Simulation summary

With r²SCAN, we obtain for AcZnPO (space group P4/nmm, No. 129) a calculated electronic band gap of 0.75 eV.

With r²SCAN, we obtain for lithium fluoroborate (space group Pnma, No. 62) an average volume per atom of 10.4 Å^3/atom. When LiBF4 (P3121) is measured, the volume is 12.67 Å³/atom (200 K, diffraction).